Compound, Space group, Case, lab value, Method, Formation energy [eV per atom]
KNaTeS2, Cmc21, -, -, r2SCAN, -0.87
GaPd2Sb, Pmn2_1, -, -, r2SCAN, -0.32
ZrB6, Pm-3m, -, -, r2SCAN, -0.07
SbOF, P2_1/c, -, -, r2SCAN+D4, -1.93
BaCu4As2, R-3m, -, -, r2SCAN, -0.40
Mn3Cd2O8, C2/m, -, -, r2SCAN+U, -1.76
SnGeO3, R-3, -, -, vdW-DF-cx, -1.62
TcHfSi, P-62m, -, -, LDA, -0.92
InTe, P6_3/mmc, -, InTe (I4/mcm): formation enthalpy -0.373 eV/atom (298 K), LDA, -0.28
AgAsS2, Cc, -, -, r2SCAN+rVV10, -0.16
CaBe2As2, P-3m1, -, -, r2SCAN+rVV10, -0.77
V2O5, P-4m2, no spin, "V2O5 (Pmmn): formation enthalpy -2.295 eV/atom (298 K, Kubaschewski thermochemical tables)", r2SCAN, -2.46
GaZrRu2, Fm-3m, -, -, PBEsol, -0.54
TlMgTh, P-62m, -, -, r2SCAN, -0.20
Pb2SiO4, C2, -, "Pb2SiO4 (phase not stated): formation enthalpy -1363.1 kJ/mol, or -2.0182 eV/atom (298 K)", r2SCAN, -2.00
CsCl-type AlOs, -, -, "formation enthalpy -77 kJ/mol (powder, direct synthesis calorimetry)", r2SCAN, -0.44
Sc2H3P3O9, P6_3/m, -, -, r2SCAN, -2.42
GaMgSbTe, R3m, -, -, r2SCAN+rVV10, -0.53
Rb2Ag3P2, P-3m1, -, -, r2SCAN, -0.28
CaLi2NaF5, P4/mmm, -, -, r2SCAN, -3.40
KIrSeS, P3m1, -, -, r2SCAN, -0.81
BeZrAs, P4/nmm, -, -, r2SCAN, -0.49
AgSe2, Pa-3, -, -, r2SCAN, -0.09
CrLiSe2, I4_1/amd, -, -, r2SCAN, -0.98
AlZrAu2, Fm-3m, -, -, r2SCAN, -0.58
Cd2Ta9C9, I4/mmm, -, -, r2SCAN, -0.53
AlNbB2, P-6m2, -, -, r2SCAN, -0.41
Zr2CS, R-3m, -, -, r2SCAN, -1.48
WRhO4, Cmmm, -, -, r2SCAN+U, -1.68
half-Heusler ZnLiAs, -, -, -, HSE06, -0.62
PaO(IO4), Pna21, -, -, r2SCAN, -2.04
LiMgPdGe, F-43m, -, -, r2SCAN, -0.46